crystal  space group  case  lab value  method  average volume per atom [Å³/atom]
NaLiSb2Se4  Pmm2, no. 25  m/n superlattice, m = 3, n = 3  -  DFT (r2SCAN)  24.6
PbSnSeTe  P4/mmm, no. 123  -  -  DFT-PBE  32.2
W  Im-3m, no. 229  -  volume = 15.85 Å³/atom (diffraction)  PBE+SOC  16.2
PdCoSi2  Pmc21, no. 26  -  -  PET-OMat-S (machine-learned potential)  13.3
PdNiGe2  Pmn21, no. 31  -  -  DFT (LDA)  14.3
GaAlN2  P3m1  -  -  PET-OMAD-S+D3(BJ) (machine-learned potential)  10.7
AlGaP2  P-4m2, no. 115  m/n superlattice, m = 3, n = 3  -  GFN1-xTB (tight binding)  21.9
In2Al2As3Sb  C2, no. 5  -  -  DFT-PBEsol  26.9
NbWSSe3  Pmm2  -  -  rVV10  21.5
ThPSe  P4/nmm, no. 129  -  -  DFT (r2SCAN)  23.4
δ2-MoN  -  -  MoN (P63mc): volume = 10.01 Å³/atom (diffraction)  PW91  10.1
PbGeSn2S2Se2  P4/mmm  2 + 2 superlattice  -  DFT (LDA)  23.8
Cu2AgIn  P4/mmm  -  -  PET-MAD-S 1.6 (machine-learned potential)  15.3
LaScO3  P63/mmc, no. 194  -  LaScO3 (Pnma): volume = 13.31 Å³/atom (diffraction)  MACE-MPA-0 (machine-learned potential)  15.2
TaWSe2S2  P-6m2, no. 187  m/n superlattice, m = 2, n = 2  -  r2SCAN+rVV10  20.1
Au  Fm-3m, no. 225  -  volume = 16.88 Å³/atom (293 K, diffraction)  DFT-PBE  18.0